Formula; Symmetry; System; Functional; Remark; Result; experimental value
tetragonal Zn₂SeO; P4̄m2; -; DFT-PBEsol; -; effective mass of electrons 0.07 m0; -
trigonal In₂Au₂Co; P3m1; -; DFT-PBEsol; -; average volume per atom 18.6 A^3/atom; -
tetragonal Ca₂B₂SiO₇; P4̄2₁m; uniaxially strained by -2% along [100]; DFT-PBEsol; -; "strain energy 3.289 meV atom⁻¹; stress along the uniaxial loading direction (positive for tension) -5.168 GPa"; -
Ga2AlB2N5; Imm2; +3.6% shear strain between [010] and [001]; DFT (LDA); doubtful; effective mass of electrons 0.45 m0; -
rhombohedral In₂Al₃AsBi₄; R3m; -; PET-MAD-S 1.6 (machine-learned potential); -; average volume per atom 32.6 A^3/atom; -
SnSi5C6; R3; -; DFT (r2SCAN); -; effective mass of electrons 0.38 m0; -
cubic CdBe₃S₄; P4̄3m; -; PET-OMat-S (machine-learned potential); -; formation energy per atom -0.86 eV per atom; -
monoclinic ZnAg₂SiS₄; Pc; uniaxially strained by +0.5% along [001]; hybrid DFT (HSE06); -; "theoretical Eg^dir 3.075 eV; hole effective mass mh* harmonically averaged over directions 0.870 m0; strain energy 0.072 meV atom⁻¹; stress along the uniaxial loading direction (positive for tension) 0.268 GPa"; unstrained ZnAg2SiS4 (Pc): optical gap 3.28 eV (at an unstated temperature, by diffuse reflectance spectroscopy)